Simulation summary

Task: estimate the GGA-PBE result for Cu1 Fe5 Se6 [R$\bar{3}$].
Answer: density of states within about 0.4 eV of the Fermi level 0.952 states/eV per atom, spin polarisation near the Fermi level -34.99 % and largest spin moment on one atom 2.643 μB

Task: estimate the GGA-PBEsol result for zinc blende SiGe (remark: without LO-TO splitting).
Answer: highest zone-center phonon frequency 405 cm⁻¹
In the lab, Si0.5Ge0.5 (diamond-type random alloy, Fd-3m) shows a highest zone-centre phonon of 490 cm⁻¹ (film, 300 K, Raman scattering).